First-principles data

Q: What does DFT (PBEsol) give for tetragonal Ti$_3$VO$_8$ in P$\bar{4}$m2, tetragonal (at 5 GPa)?
A: The N(E) within ~0.4 eV of E$_F$ is 0.239 states/eV per atom, the spin polarisation near the Fermi level is 80.38 % and the largest on-site spin moment is 0.900 μ_B.

Q: What does DFT (PBE) give for cubic LiTlCl$_3$ in Fm$\bar{3}$m, cubic?
A: The directional harmonic mean hole mass ⟨1/m$_h$*⟩⁻¹ is 0.581 m0.

Task: estimate the rev-vdW-DF2 result for tetragonal ZnPbO$_2$ in P4mm, tetragonal (-1% uniaxial strain along [100]).
Answer: computed minimum direct band gap 1.838 eV

Task: estimate the DFT (PBE) result for tetragonal Mg$_2$ZnSSe$_2$ in I$\bar{4}$m2, tetragonal.
Answer: atomic volume 25 Å^3/atom

Q: What does SevenNet-0+D3(BJ) (machine-learned potential) give for orthorhombic CsCu$_2$I$_3$ in Cmcm, orthorhombic (remark: doubtful: it relaxed to a cell whose proportions differ from the given one's by over 8%)?
A: The atomic volume is 33 Å^3/atom.
In experiments on CsCu2I3 (Cmcm), the volume is 35.30 Å³/atom (diffraction).

Q: What does DFT-LDA give for InN in F-43m?
A: The E − E$_{WZ}$ is 10.88 meV/atom.

Q: What does DFT (r2SCAN) give for Ni2O2Se in I41md (at 4.5 GPa)?
A: The atomic volume is 12 Å^3/atom.

Q: What does DFT (PBE) give for GdAlO3 in C2/m?
A: The net magnetic moment μ is 1.4 μ_B/atom.

Q: What does DFT (PBEsol) give for tetragonal Hf$_2$ZrTi$_2$N$_5$ in I4/mmm, tetragonal?
A: The N(E) within ~0.2 eV of E$_F$ is 0.393 states/eV per atom.

Task: estimate the DFT (PBE) result for 4H-silver in P6$_3$/mmc, hexagonal (started as P63/mmc).
Answer: N(E) within ~0.2 eV of E$_F$ 0.280 states/eV per atom and relative total energy (R$\bar{3}$m phase taken as zero) -1.21 meV/atom

Q: What does PBEsol+D3(BJ)-ATM give for hexagonal GeSiC$_2$ in P$\bar{6}$m2, hexagonal (-0.5% uniaxial strain along [0001])?
A: The directional harmonic mean hole mass ⟨1/m$_h$*⟩⁻¹ is 0.494 m0.

Task: estimate the DFT (PBE) result for SrCaO2 in P-6m2.
Answer: directional harmonic mean hole mass ⟨1/m$_h$*⟩⁻¹ 0.812 m0

Task: estimate the HSE06@PBE result for BaSrZr2O6 in P4/mmm (+1.5% biaxial strain in the (001) plane, other dimensions held).
Answer: computed minimum direct band gap 5.349 eV

Task: estimate the PBE+U result for orthorhombic BaLaMnO$_4$ in Aem2, orthorhombic.
Answer: atomic volume 15 Å^3/atom

Task: estimate the DFT (PBEsol) result for tetragonal RbLaAu$_4$O$_8$ in I$\bar{4}$, tetragonal (remark: doubtful).
Answer: directional harmonic mean hole mass ⟨1/m$_h$*⟩⁻¹ 3.159 m0

Task: estimate the AM05 result for orthorhombic In$_3$GaAsP$_3$ in Pmm2, orthorhombic.
Answer: atomic volume 25 Å^3/atom

Q: What does PET-OMAD-S (machine-learned potential) give for LuAuSn in F-43m?
A: The atomic volume is 24 Å^3/atom.
Experimentally, LuAuSn (F-43m) has a volume of 23.58 Å³/atom (diffraction).

Q: What does DFT-LDA give for a 2D slab of CdNi$_2$Br$_6$ (+1% uniaxial strain in its plane, at right angles to a shortest lattice vector)?
A: The IP is 6.0 eV.

Q: What does DFT (PBE) give for orthorhombic potassium niobate in Amm2, orthorhombic (started as Pm)?
A: The atomic volume is 13 Å^3/atom.
In the lab, it shows a volume of 12.94 Å³/atom (diffraction).

Q: What does DFT (PBE) give for tetragonal iridium disulfide in P4$_2$/mnm, tetragonal?
A: The density ρ is 7.925 g/cm^3, the avg. NN distance r$_{NN}$ is 2.344 angstrom, the a-axis lattice constant is 5.373 angstrom, the unit-cell edge length c is 3.721 angstrom and the average distance from the S site to its 3 nearest neighbors is 2.356 angstrom.
Measurements on IrS2 (Pnma) find a density of 8.43 g/cm³ (300 K).

Task: estimate the DFT (PBEsol) result for trigonal Ag$_2$CuIn in P3m1, trigonal (-0.75% biaxial strain in the (0001) plane) (remark: doubtful: the k-mesh, or the interpolation on it, may be too coarse).
Answer: N(E) within ~0.2 eV of E$_F$ 0.302 states/eV per atom

Task: estimate the DFT (PBE) result for CdZnO2 in P3m1 (+1% biaxial strain in the (0001) plane).
Answer: atomic volume 15 Å^3/atom

Task: estimate the DFT (r2SCAN) result for tetragonal MgMnCr$_4$O$_8$ in I$\bar{4}$m2, tetragonal.
Answer: net magnetic moment μ 0.4 μ_B/atom

Q: What does MACE-MPA-0 (machine-learned potential) give for orthorhombic HfIr$_3$Rh$_3$As$_4$ in Amm2, orthorhombic?
A: The atomic volume is 16 Å^3/atom.

Q: What does DFT (PBEsol) give for monoclinic WMoO$_6$ in P2$_1$, monoclinic (+2.25% shear strain between [100] and [010])?
A: The computed minimum direct band gap is 1.329 eV.

Q: What does rSCAN give for YSc2In2N5 in R3m?
A: The electron band mass is 0.42 m0.

Task: estimate the DFT-LDA result for GeSi7 in I-42m.
Answer: elastic Debye temperature θ$_D$ 565.6 K

Task: estimate the AM05 result for orthorhombic Ba$_2$ZrTiO$_6$ in Pmm2, orthorhombic (-2.25% biaxial strain in the (001) plane) (remark: doubtful).
Answer: directional harmonic mean hole mass ⟨1/m$_h$*⟩⁻¹ 1.341 m0

Q: What does MACE-MPA-0 (machine-learned potential) give for trigonal TaW$_2$MoN$_4$ in P$\bar{3}$m1, trigonal?
A: The elastic modulus C$_{44}$ is 180.1 GPa, the Hill-averaged Poisson ratio is 0.310, the polycrystalline longitudinal elastic wave velocity v$_l$ is 6.864 km s⁻¹, the polycrystalline shear wave velocity is 3.604 km s⁻¹ and the elastic Debye temperature θ$_D$ is 552.6 K.

Task: estimate the hybrid DFT (HSE06) result for Cd5ZnS6 in P3m1.
Answer: computed electronic band gap 2.4 eV

Q: What does SCAN give for cubic SbRb3 in Fm-3m?
A: The atomic volume is 43 Å^3/atom.

Task: estimate the HSE06@PBE result for trigonal selenium.
Answer: computed electronic band gap 1.7 eV
As measured, it has a band gap of 1.77 eV (hexagonal).